DFT (PBE) gives Cu substituting for Ni (site 1 of 3) in FeNi5O6 [C2/m] (1 in 10) (remark: not the ground state) a length of lattice vector a of 15.72 Å, a lattice constant b of 2.972 Å, a lattice constant c of 5.238 Å, a ⟨dNN⟩ (dopant site, 6-fold coordination) of 2.190 Å and a relative change in volume per atom of 0.155 %.

DFT (PBEsol) gives rock-salt NaBr [Fm-3m] a length of lattice vector a of 5.934 Å, a mass per unit volume of 3.271 g/cm³, a nearest-neighbor distance averaged over all atoms of 2.967 Å and a minimum nearest-neighbour distance of 2.967 Å. In experiments on it, a = 5.96 Å (cubic, single crystal) and the density is 3.203 g/cm³ (rock salt, 298 K, X-ray density).

DFT (PBEsol) predicts that tetragonal aluminium phosphate [No. 82] has a length of lattice vector a of 5.036 Å and a lattice constant c of 7.408 Å.

DFT (PBEsol) gives trigonal TaMoCN [No. 156] a length of lattice vector a of 2.904 Å, a lattice constant c of 5.743 Å, a mass per unit volume of 11.99 g/cm³, a nearest-neighbor distance averaged over all atoms of 2.183 Å and a minimum nearest-neighbour distance of 2.166 Å.

DFT (PBEsol) predicts that Ga5As4Sb [Cm] has a length of lattice vector a of 13.47 Å, a lattice constant b of 4.067 Å and a lattice constant c of 9.956 Å.

DFT (PBEsol) gives 4H-silver a length of lattice vector a of 2.873 Å, a lattice constant c of 9.341 Å, a mass per unit volume of 10.73 g/cm³, a nearest-neighbor distance averaged over all atoms of 2.865 Å and a minimum nearest-neighbour distance of 2.865 Å. Experimentally, it has a = 2.886, c = 10 Å (diffraction). Experimentally, Ag (cubic, Fm-3m) has a density of 10.49 g/cm³.

DFT (PBE) predicts that FePCl [Pmn21] has a length of lattice vector a of 3.301 Å, a lattice constant b of 5.173 Å, a lattice constant c of 5.443 Å, a mass per unit volume of 4.369 g/cm³, a nearest-neighbor distance averaged over all atoms of 2.230 Å and a minimum nearest-neighbour distance of 2.157 Å.

DFT (r2SCAN) predicts that Se substituting for Cl in fluorite-type SrCl2 [Fm-3m] (6.25% Se) has a length of lattice vector a of 7.026 Å, a ⟨dNN⟩ (dopant site, 4-fold coordination) of 3.102 Å and a relative change in volume per atom of 1.382 %.